DFT results

DFT-PBE predicts that Sc2GeHfO7 (Cm) ((001)-plane biaxial strain: +2%) (remark: doubtful) has a hole mass (harmonic mean over directions) of 3.184 m_e.

DFT-PBE gives PbCaHf2O6 (P4/mmm) a density of 8.205 g/cm³, a mean distance to the nearest neighbour of 2.237 Å, a lattice constant a of 5.853 Å, a lattice constant c of 4.137 Å and a mean distance from the Pb site to its 12 nearest neighbours of 2.947 Å.

DFT (LDA) predicts that LaAlO3 (lanthanum aluminum oxide) (P3m1) has a computed band gap of 1.97 eV. Experimentally, LaAlO3 (R-3c) has a band gap of 5.6 eV (single crystal, optical measurement).

EAM (force field) predicts that WRe (P3m1) (at 16 GPa) has an enthalpy relative to the CsCl type structure of -260.8 meV/atom.

GW (G₀W₀@PBE) gives SrSc2TiO6 (R3) a computed smallest direct gap of 5.445 eV.

DFT (LDA) predicts that PbCdTe2 (P-6m2) has a density of states within about 0.2 eV of the Fermi level of 0.057 states/eV per atom.

SCAN predicts that RuFe (Pm-3m) has a net moment of 1.84 μB per atom.

vdW-DF predicts that ZrSnS4 (P2/m) (remark: without LO-TO splitting) has a top optical phonon of 310 cm⁻¹.

LAK predicts that Cd2PbGeO6 (R3) (remark: doubtful: it includes the strain energy of another functional's geometry) has an energy of formation of -1.40 eV per atom.

mBJ gives Al2PAs (P3m1) (strained +2.4% in shear between [1-100] and [0001]) (remark: doubtful) a mean electron mass of 0.35 electron masses.

DFT (r2SCAN) predicts that InAlNSb (R3m) ((0001)-plane biaxial strain: +1%) has a density of states within about 0.2 eV of the Fermi level of 0.196 states/eV per atom.

DFT-PBE predicts that RuFeSi2 (P4/mmm) (pressure: 6 GPa) has a volume of 11.5 Å³ per atom.

DFT-PBE predicts that Li2TaPO6 (P4/m) (remark: without LO-TO splitting) has a top optical phonon of 928 cm⁻¹.

MACE-MPA-0 (machine-learned potential) gives Sc2GeSiO7 (Cm) a lowest optical phonon at the zone centre (negative if imaginary) of 91.73 cm⁻¹.

DFT (r2SCAN) predicts that Cs2TaNbO6 (P4/mmm) (remark: doubtful: it includes the strain energy of another functional's geometry) has an energy of formation of -2.53 eV per atom.

DFT-PBEsol predicts that La4YLuO9 (Cm) (remark: doubtful) has a hole mass (harmonic mean over directions) of 2.317 m_e.

PET-MAD-S 1.6 (machine-learned potential) predicts that Ti3NbSi4 (Pmmm) has an energy of formation of -0.48 eV per atom.

revPBE+D3 gives Mg3Cd4HgSe8 (Pm) ((010)-plane biaxial strain: +2%) a mean electron mass of 0.12 electron masses.

DFT-PBEsol predicts that KNi2Se2 (I4/mmm) ((001)-plane biaxial strain: -2%) has a density of states within about 0.2 eV of the Fermi level of 1.144 states/eV per atom, an energy relative to the unstrained cell of 3.400 meV/atom and a mean in-plane stress, positive in tension of -1.411 GPa.

DFT-PBEsol gives BeS2 (Cccm) (+3% biaxial strain in the (001) plane) (remark: without LO-TO splitting) a top optical phonon of 722 cm⁻¹.

DFT-PBEsol gives NdSb (neodymium antimonide) (I4/mmm) a volume of 31.4 Å³ per atom. Measurements on NdSb (Fm-3m) find a volume of 31.70 Å³/atom (diffraction).

GW (G₀W₀@PBEsol) gives alpha-quartz germanium oxide a computed band gap of 5.71 eV. Experimentally, it has a band gap of 6.6 eV (hexagonal, quartz type).

PET-OMAD-S (machine-learned potential) predicts that β-Ge3N4 (P63/m) (+1.5% biaxial strain in the (0001) plane) has a volume of 12.7 Å³ per atom.

SCAN predicts that ZrSi2Ge3 (I-4m2) (remark: doubtful: it includes the strain energy of another functional's geometry) has an energy of formation of 0.24 eV per atom.